1. TaAlO₄ (space group I4₁md): r²SCAN ε_inf 4.31, lowest Γ-point optical vibrational wavenumber 107 cm-1, highest zone-centre phonon wavenumber with the longitudinal-optical (LO) correction 891 cm-1
2. Al₂BP₃O₁₂ (space group P1): HSE06 calculated VBM–CBM gap 7.74 eV
3. ThScIn2Sn4 (space group I4/mmm), element: Sc: PET-MAD, harmonic (on a structure that the potential relaxed and DFT didn't) lowest zone-center optical phonon frequency (MLIP, imaginary shown as negative) -18 cm-1, maximum phonon frequency at Γ from a machine-learned interatomic potential (no NAC) 155 cm-1, lowest vibrational wavenumber among modes that double the unit cell (machine-learned force field, negative when imaginary) -39 cm-1, frequency of the most unstable phonon mode with a machine-learned interatomic potential (negative, or 0 if all modes are stable) -39 cm-1, highest phonon wavenumber calculated with a machine-learning force field 155 cm-1
4. L-SbOF: r²SCAN+rVV10 V/N 15.8 Å3/atom [experimental value: volume = 16.62 Å³/atom (diffraction)]
5. AcSnGe (space group Cmcm): r²SCAN ΔH_f -0.67 eV atom⁻¹
6. Si₅H₄ (space group Imma): r²SCAN+rVV10 magnetization M 0.00 μB/atom
7. RhLiF₄ (space group Cmmm): r²SCAN calculated VBM–CBM gap 1.61 eV
8. NaPd3H2 (space group Cmmm): PBEsol logarithmic average phonon frequency ω_log 14.8 meV, London magnetic penetration depth of the defect-free crystal 50 nm, ξ_clean 4322 nm, electron–phonon coupling constant times mean square phonon energy 1299 meV²
9. RuAsP (space group P2/m): HSE06 calculated lowest direct bandgap 1.52 eV
10. 2H-YCuO2 (space group P63/mmc): r²SCAN theoretical density 5.00 g cm⁻³, E_compound − E_competing phases 20 meV per atom, cohesive energy E_c 6.02 eV atom⁻¹
11. SrPd2Al2 (space group I4/mmm): PBEsol logarithmic average phonon frequency ω_log 9.3 meV, London magnetic penetration depth of the defect-free crystal 42 nm, ξ_clean 1196 nm, electron–phonon coupling constant times mean square phonon energy 133 meV²
12. farringtonite Mg₃P₂O₈ (space group P2₁/c), gap: G0W0: the Bethe-Salpeter equation (on r²SCAN's bands) lowest singlet exciton binding energy from the Bethe–Salpeter equation 1.116 eV, energy of the first bright exciton relative to the lowest singlet exciton 523 meV, E(first non-dark singlet) − E(S_1) 159 meV, total oscillator strength of the first bright excitonic transition 0.12 per nm³, oscillator strength f of the lowest-energy bright exciton, maximized over light polarization 0.3 per nm³, singlet–triplet energy gap ΔE_ST 135.8 meV
13. ThZrCN₄ (space group P4mm): r²SCAN magnetization M 0.00 μB/atom
14. BaSn2Te2S (space group Pmn21): r²SCAN ΔH_f -0.95 eV atom⁻¹
15. Sr2AgPI2 (space group P63/mmc): r²SCAN+rVV10 V/N 33.0 Å3/atom
16. SnPtS (space group Pca2₁): r²SCAN ΔH_f -0.66 eV atom⁻¹